First-principles data

compound  space group  system  functional  remark  result  experiment
hieratite (potassium silicofluoride)  -  ε_[001] = +0.8%, uniaxial  r2SCAN+D3(BJ)  -  electron effective mass 0.57 m_e  -
WPF  P-6m2, no. 187  -  LAK  -  density of electronic states g(E) within roughly 0.2 eV on either side of the Fermi level 0.726 states/eV per atom  -
MnRh2Ti  Fm-3m  -  PBE  -  density of electronic states g(E) within roughly 0.2 eV on either side of the Fermi level 0.332 states/eV per atom; mean Fermi speed 3.753 10⁵ m/s; spin polarization near E$_{F}$ -16.61 %; highest spin moment of any atom 3.707 μ_B  -
IrAg$_{2}$CuAl$_{2}$  P-4m2, no. 115  at a pressure of 12 GPa  PBEsol  -  V/N 16.1 Å3/atom  -
A-lanthanum(III) oxide  -  -  PBEsol  -  lowest q = 0 optical phonon frequency ν$_{opt}$ (minus sign if imaginary) 104.0 1/cm; average high-frequency dielectric constant 4.873; directionally averaged long-wavelength refractive index 2.207; optical birefringence (extraordinary minus ordinary) -0.016  electronic permittivity = 4 (from refractive index squared), refractive index = 1.89 (at 2000 nm)
Mn3ZnN  Pm-3m  -2% biaxial strain in the (001) plane  PBE  -  magnetization M 0.74 μB/atom  -
Nb5C2N3  R-3m  +1.2% biaxial strain in the (0001) plane  PBEsol  -  unit-cell parameter a 3.150 angstrom; c lattice constant 37.91 angstrom; D$_{calc}$ 8.115 g cm⁻³; avg. NN distance r$_{NN}$ 2.198 angstrom; shortest C–X distance (X in the first shell) 2.186 angstrom; first-shell C bond distance (max.) 2.187 angstrom  -
Sc3GaN4  Pm  -  PET-OMAD-S (machine-learned potential)  doubtful  V/N 12.6 Å3/atom  -
Cs2AgBiIBr5  I4mm  at 6 GPa  HSE06@PBE  -  computed band gap 1.49 eV  -
BN  P63/mmc  +1% biaxial strain in the (0001) plane  rVV10  doubtful  harmonic mean of the directional hole effective masses 1.175 m_e  -
antifluorite beryllium carbide  -  ε_[111] = -2.25%, uniaxial  PBEsol  -  computed lowest direct band-gap energy E$_{dir}$ 3.884 eV  -
AgCuCr$_{2}$Se$_{4}$  Cm, no. 8  -  LDA  -  highest spin moment of any atom 2.841 μ_B  -
CdS  P3m1  -  LDA  -  electron effective mass 0.09 m_e  CdS (hexagonal, P63mc): electron mass = 0.21 m_e
BiSb5Te6  P3m1  +1.6% biaxial strain in the (0001) plane  PBE+D3(BJ)  -  strain energy E$_{s}$ 3.640 meV/atom; average in-plane stress (tensile positive) 1.124 GPa  -
Pb$_{2}$Si$_{3}$C$_{3}$Sn$_{2}$  R3m, no. 160  at a pressure of 16 GPa  LDA  -  (V − V$_{0}$)/V$_{0}$ -12.94 %  -
NiCu$_{2}$AuSn$_{2}$  I4mm, no. 107  -  PET-OMat-S (machine-learned potential)  -  compression modulus 101 GPa  -
NiBr$_{2}$ (nickel dibromide)  P-3m1, no. 164  at a pressure of 3 GPa  LDA  -  magnetization M 0.66 μB/atom  -
Bi$_{2}$GaInS$_{6}$  P-6m2, no. 187  uniaxially strained by +3% along [0001], zero transverse strain  PBEsol  -  harmonic mean of the directional hole effective masses 0.672 m_e; strain energy E$_{s}$ 5.931 meV/atom; axial stress under uniaxial loading (tensile positive) 2.649 GPa  -
LaYLu$_{2}$O$_{6}$  Pm, no. 6  ε_[100] = +2%, uniaxial  PBEsol  -  V/N 13.8 Å3/atom  -
tr3-calcium disilicide  -  -  PBEsol  -  V/N 21.9 Å3/atom  CaSi2 (P-3m1): volume = 22.25 Å³/atom (diffraction)
PbSnTe$_{2}$  P4/mmm, no. 123  ε_[001] = +2.4%, uniaxial  WC  -  computed band gap 0.00 eV  -
NbTi$_{3}$C$_{4}$  Pmmm, no. 47  (001)-plane biaxial strain: -1.2%  AM05  doubtful: the k-mesh, or the interpolation on it, may be too coarse  density of electronic states g(E) within roughly 0.2 eV on either side of the Fermi level 0.241 states/eV per atom  -
Mg$_{4}$Hf$_{2}$SnSiN$_{8}$  P1, no. 1  -  PBE  -  harmonic mean of the directional hole effective masses 2.181 m_e  -
CuBiSCl$_{2}$  Cmcm, no. 63  ε_[100] = +1%, uniaxial  PET-OMat-S+D3(BJ) (machine-learned potential)  -  V/N 21.2 Å3/atom  unstrained CuBiSCl2 (Cmcm): volume = 21.81 Å³/atom (diffraction)